Calculated properties

- Ga3B5N5P3 (space group P3m1, No. 156), on the lattice of Al3B5N5P3: r2SCAN+D3(BJ) near-Fermi-level density of states (DOS, window half-width ≈ 0.4 eV) 0.261 states/eV per atom
- In2PAs (space group Pm), +1.5% biaxial strain in the (100) plane: DFT (r2SCAN) V/N 28 Å3/atom
- RuSe4 (space group C2/m, No. 12), +3% biaxial strain in the (001) plane, other dimensions held: r2SCAN+rVV10 calculated bandgap energy 0.0 eV
- Sr2PtCu (space group P6_3/mmc, No. 194), -1.5% biaxial strain in the (0001) plane: DFT (r2SCAN) near-Fermi-level density of states (DOS, window half-width ≈ 0.2 eV) 0.676 states/eV per atom, total energy per atom referenced to zero strain 4.771 meV per atom, average in-plane stress (tensile positive) -1.594 GPa
- ZnGa2HfO6 (space group P-6m2, No. 187): SevenNet-0 (machine-learned potential) (remark: doubtful: it includes the strain energy of another functional's geometry) E_form -1.9 eV/atom
- PtSbSe (space group Pmn21): MS-PBEl V/N 22 Å3/atom
- anti-CdI2-type Ti2O (space group P-3m1): mBEEF near-Fermi-level density of states (DOS, window half-width ≈ 0.2 eV) 0.317 states/eV per atom, mean carrier speed at the Fermi energy 4.291 10⁵ m/s
- HfMoNb (space group P3m1, No. 156): RPA@r2SCAN energy relative to the P4/nmm phase 20.36 meV per atom
- UCd2P2O10 (space group C2/m, No. 12): DFT-PBEsol softest optical mode frequency at q = 0 (negative if unstable) 56.84 cm-1
- UPdCu4 (space group F-43m): r2SCAN0 V/N 14 Å3/atom
- AuGa2PSe2 (space group I-4m2, No. 119): PET-OMAD-S (machine-learned potential) bulk elastic modulus 70 GPa
- In3Ga2NSb4 (space group Imm2, No. 44): PET-MAD-S 1.6 (machine-learned potential) V/N 28 Å3/atom
- Fe7Pt2Pd5 (space group P4/mmm, No. 123): DFT-PBEsol mass density 11.67 g cm⁻³, average nearest-neighbor distance ⟨d_NN⟩ 2.652 Å, cell parameter a 2.680 Å, c 26.00 Å, mean bond length between the Pd site and its 12 nearest neighbours 2.661 Å
- silicon pyrophosphate (space group P6_3/m, No. 176), +2% biaxial strain in the (0001) plane, other dimensions held: WC conduction-band effective mass 0.66 m_0
- Nb2AlC MAX phase: DFT-PBEsol E_form -0.6 eV/atom
- InGaS2 (space group P3m1, No. 156): r2SCAN+D3(BJ) conduction-band effective mass 0.20 m_0
- NaSeO2F (space group P21/m): DFT-PBEsol calculated direct gap E_g,dir 3.906 eV
- ZrTiMn2Co2 (space group C222_1, No. 20): DFT-PBEsol E_form -0.3 eV/atom
- LaFe (space group Cmcm): MACE-MPA-0 (machine-learned potential) softest optical mode frequency at q = 0 (negative if unstable) 48.59 cm-1
- B8 magnesium telluride, +0.5% uniaxial strain along [1-100]: DFT (r2SCAN) V/N 26 Å3/atom [lab value: unstrained MgTe (P63mc): volume = 32.42 Å³/atom (diffraction)]
- Cs2Rb2HgSb2 (space group R-3m), +2% biaxial strain in the (0001) plane: DFT (r2SCAN) calculated direct gap E_g,dir 1.163 eV
- KSrAs (space group P4/nmm, No. 129): hybrid DFT (HSE06) conduction-band effective mass 0.24 m_0
- CrPtF6 (space group P-1, No. 2): DFT (r2SCAN) transverse acoustic velocity v_T in polycrystalline form 2.196 km s⁻¹, Θ_D (elastic) 315.0 K
- germanium diarsenide (space group Pbam, No. 55): rev-vdW-DF2 cell parameter a 10.23 Å, lattice parameter b 14.77 Å, c 3.791 Å, mass density 5.157 g cm⁻³, average nearest-neighbor distance ⟨d_NN⟩ 2.485 Å [lab value: a = 10.16, b = 14.76, c = 3.728 Å (on the paper's own axes)]